DFT results

1. AgGaBr4 [C2/m], sheet, 1 layer: HSE06@PBE electron affinity 4.41 eV
2. LiCo3Fe3Si2Ge2 [R3m]: DFT-PBE density 6.894 g/cm³, mean distance to the nearest neighbour 2.383 Å, lattice constant a 4.947 Å, lattice constant c 18.84 Å, mean distance from Ge to its 6 nearest neighbours 2.450 Å, mean distance from Si to its 6 nearest neighbours 2.408 Å
3. SnGe$_5$Si$_2$ [R3m], neutral vacant Ge site (site 4 of 5), 32-atom supercell: GFN1-xTB (tight binding) density of states within about 0.4 eV of the Fermi level 0.260 states/eV per atom
4. InGa2AlO6 [Cm], neutral O vacancy (next to 2 Ga and 1 In), 30-atom cell: DFT-PBEsol mean outward shift of the defect site's first shell of neighbours -0.098 Å, largest shift of a host atom 0.527 Å
5. FeCoNi2B2 [Fmm2]: DFT-PBE formation energy -0.24 eV/atom
6. InTl2GaSe4 [P2/m], (110) surface, 10.2 Å film: DFT-PBEsol ionization potential 4.86 eV
7. Ca$_4$Ti$_2$SiGeO$_{12}$ [I4/mmm]: MACE-MPA-0+D3(BJ) (machine-learned potential) formation energy -3.05 eV/atom
8. B2 ScRu [Pm$\bar{3}$m], (110) slab, 6.7 Å thick layer: DFT-PBEsol density of states within about 0.2 eV of the Fermi level 1.173 states/eV per atom
9. IrPd$_2$ [Cmmm], (010) slab, 5.8 Å thick layer: DFT-PBE work function 5.26 eV
10. GeSb$_2$Se$_2$Te$_2$ [R3m]: DFT-PBE (remark: doubtful: it includes the strain energy of another functional's geometry) formation energy -0.18 eV/atom
11. TiHfNbC$_3$ [P3m1], Zr-on-Hf substitution, with 25% zirconium: DFT-PBE lattice constant a 3.183 Å, lattice constant c 7.771 Å, mean distance from the doped site to its 6 nearest neighbours 2.303 Å, change in volume per atom 0.309 %
12. MoSeS [P$\bar{3}$m1], W-on-Mo substitution (next to 6 S), 1 out of 12: PBE+D3(BJ) lattice constant a 3.211 Å, lattice constant c 24.82 Å, mean distance from the doped site to its 6 nearest neighbours 2.412 Å, change in volume per atom 0.060 %
13. NbW$_2$MoSe$_8$ [P$\bar{6}$m2], neutral Se-on-W antisite, 36-atom simulation cell, with respect to the elemental phases: MACE-MPA-0 (machine-learned potential) (remark: doubtful: it includes the strain energy of another functional's geometry) formation energy 3.92 eV
14. Sr$_2$ZrTiO$_6$ [I4/m]: DFT-HSE06 calculated band gap 4.13 eV
15. Nb$_2$WMoS$_8$ [P3m1], Ta-on-Nb substitution (site 1 of 2), with 12.5% tantalum: optB88-vdW density of states within about 0.4 eV of the Fermi level 0.350 states/eV per atom
16. Ti$_3$Nb$_3$Al$_2$C$_4$ [P$\bar{3}$m1], Zn-on-Al substitution, with 25% zinc: DFT-PBE density of states within about 0.4 eV of the Fermi level 0.370 states/eV per atom
17. VGaC₂ [P3m1, no. 156]: DFT-PBEsol elastic constant C33 109.7 GPa, elastic constant C44 33.15 GPa
18. zinc-blende ZnO, (110) slab, 6.5 Å thick layer: DFT-PBEsol surface energy 1.04 J/m2
19. InScO$_3$ [C2/m]: PW91 volume 13.1 Å³/atom
20. hexagonal-diamond Ge [P6$_3$/mmc], (10$\bar{1}$0) slab, 13.9 Å layer with hydrogen surface passivation: DFT (LDA) ionization potential 3.76 eV
21. Mn$_3$Sn, (0001)-oriented film, thickness ≈ 8 Å, Fe substituted for the outermost Mn: vdW-DF-C09 work function 4.55 eV
22. AlCu [R$\bar{3}$m], (11$\bar{2}$0) slab, 9.6 Å thick layer: DFT-PBE density of states within about 0.2 eV of the Fermi level 0.388 states/eV per atom
23. FeCrO$_4$, freestanding sheet: DFT-PBEsol lattice constant a 2.818 Å, lattice constant b 4.925 Å, mean distance to the nearest neighbour 1.881 Å, height between the outermost atoms 1.898 Å, mean distance from Fe to its 6 nearest neighbours 1.882 Å
24. InGa3Se2S2 [P3m1], As substituting for Se (site 1 of 2), 1 in 8: DFT-PBE (remark: doubtful) net spin moment of the cell 0.471 μB, largest spin moment on one atom 0.039 μB
25. CoCu [C2/m], (100) slab, 8.2 Å thick layer: DFT-PBE magnetic moment 0.85 μB/atom
26. stishovite (SiO$_2$) [P4$_2$/mnm], Sn-on-Si substitution, 1 out of 8: HSE06@PBE calculated widest gap near the Fermi level 6.590 eV, calculated gap between filled and empty levels 6.590 eV [measured: undoped SiO2 (P42/mnm): optical gap = 8.75 eV (single crystal, 290 K, optical absorption threshold)]
27. V$_2$W$_3$ [C2/m]: PET-OMat-S (machine-learned potential) (remark: without LO-TO splitting) highest zone-center phonon 269 cm-1
28. MgSiO$_3$ [C2/m], neutral vacant Si site, 30-atom simulation cell, with respect to the elemental phases: DFT-PBEsol formation energy 10.93 eV
29. Si3GeO8 [R-3], Sb substituting for Si, 1 in 6: DFT-r2SCAN (remark: doubtful: it includes the strain energy of another functional's geometry) substitution energy 5.80 eV
30. InGaAlP$_3$ [Imm2]: DFT-PBEsol volume 21.9 Å³/atom
31. Ga$_2$SeS [P$\bar{6}$m2], Sn-on-Ga substitution (next to 1 Ga and 3 Se), 1 out of 16: DFT (LDA) (remark: doubtful: it includes the strain energy of another functional's geometry) substitution energy 1.58 eV
32. Mo$_2$SeTe$_3$ [P3m1], neutral vacant Te site (site 2 of 3), 24-atom supercell: DFT (LDA) net spin moment of the cell 0.094 μB, largest spin moment on one atom 0.028 μB